Calculated properties

| Crystal | Symmetry | System | Functional | Remark | Result | measured |
|---|---|---|---|---|---|---|
| RuNO2F6 | Cmmm | at 1.5 GPa | rVV10 | doubtful: it relaxed to a cell whose proportions differ from the given one's by over 8%; without LO-TO splitting | top zone-centre optical mode 2319 cm-1 | - |
| ZrIr<sub>2</sub>Zn | No. 123 | -1.5% (110) biaxial strain | HSE12s | - | average volume per atom 15 Å^3/atom | - |
| ilmenite SnTiO<sub>3</sub> | - | - | HISS | - | computed electronic band gap 2.6 eV | band gap 1.82 eV (powder, diffuse reflectance) |
| palmierite-type barium orthovanadate | - | - | PBEsol | - | average volume per atom 15 Å^3/atom | volume 15.70 Å³/atom (diffraction) |
| TiZrCu<sub>2</sub> | No. 99 | - | HSE06 | - | D(E) averaged from about 0.2 eV below to about 0.2 eV above E<sub>F</sub> 0.493 states/eV per atom; Fermi velocity averaged over the Fermi surface 4.806 10⁵ m/s; G<sub>VRH</sub> 59.90 GPa; isotropic Young's modulus in the Voigt–Reuss–Hill (VRH) scheme 155.1 GPa; elastic stiffness coefficient c<sub>11</sub> 181.9 GPa; elastic stiffness coefficient c<sub>12</sub> 87.91 GPa | - |
| hafnium ditelluride | No. 186 | - | LDA | - | average volume per atom 28 Å^3/atom | - |
| HfZnIn | No. 194 | - | WC | - | computed electronic band gap 0.0 eV | - |
| MgAu<sub>2</sub>SiSe<sub>4</sub> | No. 121 | - | SCAN | - | average volume per atom 24 Å^3/atom | - |
| Cu3Au-type Pt<sub>3</sub>Ti | - | - | sX-LDA | - | Fermi velocity averaged over the Fermi surface 6.247 10⁵ m/s | - |
| Cu<sub>2</sub>MnGeSe<sub>3</sub>Te | No. 8 | - | HSE06 | - | average volume per atom 24 Å^3/atom | - |
| HfNb<sub>2</sub>C | No. 65 | - | MACE-MPA-0 (machine-learned potential) | - | average volume per atom 16 Å^3/atom | - |
| CsKLi<sub>2</sub>Cl<sub>4</sub> | No. 65 | - | r²SCAN | - | Γ-point frequency of the computational cell's topmost phonon branch 219.2 cm-1 | - |
| MgIn2Te4 | P-42m | - | MS2 | - | formation energy -0.5 eV per atom | - |
| CsAlSeS | No. 40 | - | rev-vdW-DF2 | - | electron effective mass m* 0.33 mₑ | - |
| Sc<sub>2</sub>MgS<sub>4</sub> | No. 160 | - | PBEsol | - | computed min. direct gap 1.541 eV | Sc2MgS4 (Fd-3m): band gap 3.0 eV (powder, 300 K, optical) |
| aluminum tetraoxycarbide | No. 36 | -2% strain applied along the [010] axis | PBEsol | - | min. optical phonon freq. at Γ (imag. as negative) 152.7 cm-1; one-third of the trace of the high-frequency dielectric tensor 3.376; long-wavelength index of refraction (isotropic average) 1.837 | unstrained Al4CO4 (orthorhombic): refractive index 1.985 (at 589 nm, least principal value) |
| A15 V<sub>3</sub>Pt | - | +0.75% strain applied along the [110] axis | HSE06 | without LO-TO splitting | top zone-centre optical mode 280 cm-1 | - |
| CaAuLi | No. 44 | at 1.5 gigapascals | HSE06 | - | min. optical phonon freq. at Γ (imag. as negative) 55.67 cm-1 | - |
| La<sub>3</sub>NOS<sub>2</sub> | No. 12 | - | PBE0 | - | computed electronic band gap 3.6 eV | - |
| TiTaW<sub>2</sub> | No. 216 | - | LDA | - | average volume per atom 16 Å^3/atom | - |
| Cd2HgMgS4 | R3m | - | PET-OMat-S (machine-learned potential) | - | average volume per atom 26 Å^3/atom | - |
| Ag<sub>2</sub>CdSnS<sub>3</sub>Se | No. 8 | - | HSE06 | - | unit cell dimension a 8.271 angstrom; lattice parameter b 8.173 angstrom; lattice parameter c 7.324 angstrom; mass density 5.042 g/cm3; average nearest-neighbor distance 2.486 angstrom; conventional unit-cell parameter β 124.2 degrees | - |
| Mg<sub>3</sub>TaRh<sub>4</sub> | No. 166 | - | r²SCAN | - | average volume per atom 15 Å^3/atom | - |
| BaSrS<sub>2</sub>O<sub>8</sub> | No. 164 | - | PBEsol | - | formation energy -2.3 eV per atom | - |